When CuAu-ordered In₀.₅Ga₀.₅Sb is calculated with MACE-MPA-0 (machine-learned potential) (remark: without LO-TO splitting), the maximum zone-center phonon frequency (no LO-TO splitting) is 192 cm^-1. When ordered InP₀.₅Sb₀.₅ (P-4m2) is calculated with PBE+D3 (remark: without LO-TO splitting), the maximum zone-center phonon frequency (no LO-TO splitting) is 275 cm^-1. We ran PBEsol on B₅AlP₄As₂ (Cm) (remark: without LO-TO splitting) and found that its maximum zone-center phonon frequency (no LO-TO splitting) is 787 cm^-1. We ran PET-OMAD-S (machine-learned potential) on B2 nickel monoaluminide (remark: without LO-TO splitting) and found that its maximum zone-center phonon frequency (no LO-TO splitting) is 297 cm^-1. We ran PBEsol on potassium iodide (Pm-3m) ((110) plane strained biaxially by +0.8%) (remark: without LO-TO splitting) and found that its maximum zone-center phonon frequency (no LO-TO splitting) is 77 cm^-1. In experiments on KI (Fm-3m), the highest zone-centre phonon is 101 cm⁻¹ (film, far-infrared transmission). When rock-salt yttrium monosulphide (Fm-3m) is calculated with rSCAN (remark: without LO-TO splitting), the maximum zone-center phonon frequency (no LO-TO splitting) is 291 cm^-1. We ran rev-vdW-DF2 on B1 barium monoselenide ((001) plane strained biaxially by +1.6%) (remark: without LO-TO splitting) and found that its maximum zone-center phonon frequency (no LO-TO splitting) is 114 cm^-1. Experimentally, unstrained BaSe (Fm-3m) has a highest zone-centre phonon of 100 cm⁻¹ (infrared reflection TO mode). We ran CHGNet 0.3.0 (machine-learned potential) on Li2HfMoO6 (R3) (remark: without LO-TO splitting) and found that its maximum zone-center phonon frequency (no LO-TO splitting) is 764 cm^-1.